Computed values

GaB4P5 (Cm), +2.4% biaxial strain in the (001) plane, other dimensions held
functional: LAK
average electron effective mass: 0.32 m_0

MgZnAl4O8 (F-43m)
functional: DFT-PBEsol
D_calc: 4.067 g/cm³
mean nearest-neighbour (NN) spacing: 1.923 angstrom
unit cell dimension a: 8.102 angstrom
average of the 4 shortest interatomic distances from the O site: 1.927 angstrom

HfS2, 2D sheet, on the lattice of TaS2
functional: WC
remark: doubtful: the gap is so narrow that the bands may be crossed or inverted
calculated electronic band gap: 0.1 eV

Pb4SSe3 (P4/mmm), -1.5% uniaxial strain along [001]
functional: DFT (r2SCAN)
atomic volume: 28 A^3/atom

zinc-blende ZnSe (F-43m)
functional: PBEsol0
calculated E_g (direct): 2.778 eV
expt.: band gap = 2.69 eV

ScNbO4 (P-4m2)
functional: GW (G₀W₀@PBE)
calculated electronic band gap: 3.0 eV
expt.: ScNbO4 (monoclinic wolframite-type, P2/c): band gap = 4.8 eV (powder, UV-vis diffuse reflectance)

La2ScTaO7 (Cmmm), on the lattice of La2LuTaO7
functional: DFT (r2SCAN)
remark: doubtful
directionally averaged hole effective mass (harmonic mean): 1.409 m_0

SrCaZrTiO6 (P4/n)
functional: rigid-ion Morse (force field)
atomic volume: 13 A^3/atom

TaVP2 (P4/mmm)
functional: PET-OMat-S (machine-learned potential)
remark: not the ground state
polycrystalline shear modulus in the Voigt-Reuss-Hill approximation: 57.68 GPa
Hill-averaged Young's modulus: 155.2 GPa
elastic constant C11: 232.3 GPa
elastic constant C12: 192.6 GPa
elastic constant C13: 70.67 GPa
elastic constant C33: 372.1 GPa

KBiO2 (R-3m)
functional: DFT (r2SCAN)
remark: without LO-TO splitting
ω_max(Γ): 404 1/cm

YFe3 (R-3m)
functional: DFT-PBE
atomic volume: 15 A^3/atom

ordered In0.5Ga0.5Te, 2D sheet
functional: HSEsol
remark: doubtful
electron affinity: 3.8 eV